First-principles data

At the hybrid DFT (HSE06) level, cubic Na₃SbS₄ (P4̄3m, cubic) shows a lowest optical phonon at the zone centre (negative if imaginary) of 64.56 cm⁻¹.

According to SOGGA, tetragonal Mo₃In (P4/mmm, tetragonal) has a density of states within about 0.2 eV of the Fermi level of 0.672 states/eV per atom, a mean Fermi velocity of 3.239 10⁵ m/s, a shear modulus (Hill average) of 81.00 GPa, a Young's modulus (Hill average) of 213.1 GPa, an elastic constant C11 of 274.3 GPa and an elastic constant C12 of 171.4 GPa.

At the DD-RSH-CAM level, orthorhombic Sr₃BrCl₅ (Amm2, orthorhombic) shows a theoretical smallest direct gap of 7.896 eV.

At the hybrid DFT (HSE06) level, cubic WAl₃ (Pm3̄m, cubic) (remark: without LO-TO splitting) shows a highest zone-center phonon frequency of 353 cm-1.

At the hybrid DFT (HSE06) level, Rb2LiYI6 (Fm-3m) (on the lattice of Cs2LiYI6) shows a theoretical smallest direct gap of 4.057 eV.

According to PBEsol+D3(BJ), BeCuAgSnTe4 (I-4) (remark: doubtful: it includes the strain energy of another functional's geometry) has an energy of mixing from BeCu2SnTe4 and BeAg2SnTe4 in the I-42m structure of -6.394 meV/atom.

At the DFT (LDA) level, cubic Co₇In (Fm3̄m, cubic) shows a net magnetic moment of 1.15 μB/atom.

At the DD-RSH-CAM level, Y6WO12 (R-3) (+2.4% uniaxial strain along [0001], other dimensions held) shows a theoretical smallest direct gap of 6.138 eV.

At the DFT (r2SCAN) level, Sr2WAlO6 (Fm-3m) shows a formation energy of -2.99 eV/atom.

At the hybrid DFT (HSE06) level, orthorhombic Al₅N₂P₃ (Imm2, orthorhombic) (constrained to the Al₅N₂As₃ lattice) shows a theoretical band gap of 0.74 eV.

At the DFT (r2SCAN) level, Au (Fm-3m) (+3% biaxial strain in the (111) plane, other dimensions held) shows a resistivity times mean free path, ρλ (in the basal plane) of 8.859 10⁻¹⁶ Ω m², a resistivity times mean free path, ρλ (along c) of 8.767 10⁻¹⁶ Ω m², an energy relative to the unstrained cell of 25.88 meV/atom and a mean in-plane stress, positive in tension of 7.334 GPa.

According to r2SCAN-L, TaRu2Al (I-4m2) has a volume of 14.8 Å³/atom.

At the DFT (LDA) level, cubic HfRuIrTl (F4̄3m, cubic) shows a volume of 16.5 Å³/atom.

At the DFT (r2SCAN) level, orthorhombic In₅As₄Sb (Imm2, orthorhombic) shows a density of 5.554 g/cm³, a mean distance to the nearest neighbour of 2.662 Å, a lattice constant a of 4.386 Å, a lattice constant b of 21.93 Å, a lattice constant c of 6.190 Å and a mean distance from the In site to its 4 nearest neighbours of 2.686 Å.

At the SevenNet-l3i5 (machine-learned potential) level, orthorhombic Hf₂ZrAlC₄ (Pmmm, orthorhombic) (remark: without LO-TO splitting) shows a highest zone-center phonon frequency of 694 cm-1.

At the mBEEF level, monoclinic Na₂TiCrS₄ (P2/m, monoclinic) (remark: doubtful: the cell isn't fully relaxed) shows a volume of 18.3 Å³/atom.

According to DFT (r2SCAN), Ba2CN2BrI (Cm) (remark: doubtful) has a hole mass (harmonic mean over directions) of 1.716 m_e.

At the OFR2 level, NiAs-type TiS shows a volume of 14.6 Å³/atom. Experiment gives it a volume of 15.18 Å³/atom (diffraction).

According to PBEsol+D3(BJ), tetragonal BaSr₂Ca₃ (P4/mmm, tetragonal) has a formation energy of 0.02 eV/atom.

According to DFT (r2SCAN), orthorhombic La₂PdSi₃ (Pmm2, orthorhombic) (+2% (001) biaxial strain) has a volume of 22.7 Å³/atom.

According to DFT (r2SCAN), trigonal Pt₃Ag₂Cu (P3̄m1, trigonal) (ε_[112̄0] = -2%, uniaxial) has a lowest optical phonon at the zone centre (negative if imaginary) of 30.51 cm⁻¹.

According to DFT-PBEsol, cubic PdMgSn (F4̄3m, cubic) has a density of states within about 0.2 eV of the Fermi level of 0.428 states/eV per atom, a mean Fermi velocity of 9.917 10⁵ m/s, a shear modulus (Hill average) of 29.66 GPa, a Young's modulus (Hill average) of 79.83 GPa, an elastic constant C11 of 125.4 GPa and an elastic constant C12 of 66.80 GPa.

According to PET-OMAD-S (machine-learned potential), hexagonal Hf₅TiS₆ (P6̄2m, hexagonal) (-1% (0001) biaxial strain) has a volume of 16.1 Å³/atom.

According to hybrid DFT (HSE06), rhombohedral Ba₂AuCuAl₆ (R3̄m, rhombohedral) has a theoretical band gap of 0.00 eV.